Computed values

aluminum tin tantalum oxide AlSn2TaO6 [Fm-3m], keeping the ScSn2TaO6 lattice / r2SCAN / mean distance to the nearest neighbour 2.190 Å / mean distance from the Al site to its 6 nearest neighbours 2.017 Å
Mg-Fe-Pd compound MgFePd6 [Cmcm] / vdW-DF2 / density of states within about 0.4 eV of the Fermi level 0.940 states/eV per atom / spin polarisation near the Fermi level -25.62 % / largest spin moment on one atom 3.109 μB
BaOsGeO6 [P312] / r2SCAN (remark: doubtful) / mean distance from the Os site to its 6 nearest neighbours 1.921 Å
alpha-Na2UO4 / PBEsol / lowest optical phonon at the zone centre (negative if imaginary) 55.68 cm⁻¹ / mean electronic relative permittivity 3.833 / long-wavelength refractive index (mean over directions) 1.958
SnSe2 [R-3m], on the lattice of ZrSe2 / r2SCAN+D3(BJ) / elastic constant C33 30.27 GPa / elastic constant C44 6.90 GPa / Poisson's ratio (Hill average) 0.265
magnesium cadmium zinc selenide MgCdZn2Se4 [I-42m] / PBEsol / bulk modulus 57 GPa
MgSiO3 post-perovskite [Cmcm], under 4.5 GPa / HSE06 / computed band gap 7.36 eV [measured: MgSiO3 (enstatite, Pbca) at ambient pressure: band gap = 8.8 eV (300 K, normal-incidence specular reflectance)]
Mg2In2S3Te2 [P-3m1] / r2SCAN+D3(BJ) / hole mass (harmonic mean over directions) 0.299 m_e
calcium manganese phosphide CaMn2P2 [I4/mmm], -0.5% biaxial strain parallel to (001) / TM / net magnetic moment 0.52 μB per atom
barium calcium copper silicide BaCa2Cu2Si2 [R-3m] / r2SCAN / computed band gap 0.00 eV
Ga2SSe2 [Cc] / PBEsol / lowest optical phonon at the zone centre (negative if imaginary) 55.58 cm⁻¹ / mean electronic relative permittivity 7.331 / long-wavelength refractive index (mean over directions) 2.708
Y4Au4SiGe3 [Cm], +1.2% biaxial strain parallel to (010) / r2SCAN / density of states within about 0.4 eV of the Fermi level 0.383 states/eV per atom / energy relative to the unstrained cell 2.663 meV/atom / mean in-plane stress, positive in tension 1.715 GPa
platinum germanide PtGe4 [P3_121] / r2SCAN / density 8.964 g/cm³ / mean distance to the nearest neighbour 2.567 Å / lattice constant a 6.309 Å / lattice constant c 7.828 Å / mean distance from the Pt site to its 8 nearest neighbours 2.617 Å
C7H8Cl2O4 [C2], under 8 GPa / TASK (remark: doubtful) / hole mass (harmonic mean over directions) 4.893 m_e
Pt-Ni-Cu-Al compound PtNiCu3Al5 [P4mm] / rev-vdW-DF2 / density of states within about 0.2 eV of the Fermi level 0.227 states/eV per atom
La2YScO6 [P21/c], -0.8% biaxial strain in the (001) plane / r2SCAN / energy relative to the unstrained cell 1.758 meV/atom / mean in-plane stress, positive in tension -2.245 GPa
Ag2AlGaSe4 [I-4] / PBEsol+D3 / mean electron effective mass 0.10 electron masses
Pd-Au-In compound Pd4AuIn [C2/m], -1.6% biaxial strain parallel to (001) / r2SCAN / longest distance from In to its first shell of neighbours 2.935 Å / strain normal to the (001) plane 2.312 %
zirconium ruthenium germanide Zr2RuGe2 [P4/mbm], +1% [110] uniaxial strain, lateral dimensions fixed / HSEsol / computed band gap 0.00 eV
coesite (SiO2) [C2/c] / LDA / computed band gap 5.60 eV [measured: SiO2 (α-quartz, P3121): band gap = 8.9 eV]
Ni-Au-In compound NiAuIn [Imma], uniaxially strained by -0.8% along [010] / PBEsol / density of states within about 0.2 eV of the Fermi level 0.481 states/eV per atom / energy relative to the unstrained cell 0.299 meV/atom / uniaxial stress, positive in tension -0.536 GPa
Ca-Au-Ga-Al compound Ca2Au2Ga3Al [Cm], uniaxially strained by +2.4% along [100] / PBEsol / volume 19.7 Å³ per atom
MgZn7S7Se [P3m1], keeping the CdZn7S7Se lattice / B3PW91 / computed smallest direct gap 3.178 eV / median energy of the optical transitions 7.713 eV
C29H23OP [Cc], under 1 GPa / DD-r2SCANH / computed smallest direct gap 5.795 eV
Mg3Nb2O8 [C2/m] / r2SCAN / shortest distance from Mg to its first shell of neighbours 2.069 Å / longest distance from Mg to its first shell of neighbours 2.095 Å
Y-Co-Cu compound Y2CoCu [P4/mmm] / PBEsol (remark: not the ground state) / longitudinal speed of sound in a polycrystal 4.481 km/s / transverse speed of sound in a polycrystal 2.350 km/s / elastic Debye temperature 293.2 K
1T-ZrTe2 [P-3m1] / rev-vdW-DF2 / computed band gap 0.00 eV
Ti-Fe-Pd compound Ti2FePd9 [P4/mmm], shear strain of +1.5% between the [001] and [100] directions / HSE12s / computed band gap 0.00 eV
monoclinic benzene (C6H6) [P21/c], at 0.5 GPa / HSE06+D3 / volume 9.1 Å³ per atom [measured: C6H6 (P21/c) at ambient pressure: volume = 8.37 Å³/atom (120 K, diffraction)]
Y2GaAlN4 [C2/m], -1% uniaxial strain along [010] / MS2 / computed band gap 1.33 eV
calcium copper zinc selenide CaCuZn2Se4 [I-42m], +2.4% [110] uniaxial strain, lateral dimensions fixed / PBEsol (remark: doubtful: the average over energy may be far from the value at the Fermi level itself, and can even change the other way) / density of states within about 0.2 eV of the Fermi level 0.951 states/eV per atom
magnesium copper zinc oxide MgCu2ZnO4 [C2] / HSE06 / largest spin moment on one atom 0.755 μB